DFT results

As measured, LaAlO3 (R-3c) has a thermal conductivity of 9 W/(m K) (295 K). Boltzmann equation in r2SCAN gives rhombohedral perovskite lanthanum aluminate (temperature: 300, grain: 20) a mean lattice thermal conductivity at 300 K by the Boltzmann equation in r2SCAN of 10.14 W/(m K), a lattice thermal conductivity in its worst direction at 300 K by the Boltzmann equation in r2SCAN of 9.47 W/(m K), a ratio of the best direction's lattice thermal conductivity to the worst's at 300 K by the Boltzmann equation in r2SCAN of 1.21, a mean width of the phonons, as a share of their frequency, at 300 K by the Boltzmann equation in r2SCAN of 2.1 %, a share of the lattice thermal conductivity that is tunnelling between modes at 300 K by the Boltzmann equation in r2SCAN of 7 % and a lattice thermal conductivity in r2SCAN at 300 K in grains of 20 nm of 6.8 W/(m K).
Boltzmann equation in r2SCAN+D4 predicts that La2GeI2 (R-3m) (temperature: 300) has a mean lattice thermal conductivity at 300 K by the Boltzmann equation in r2SCAN of 3.26 W/(m K).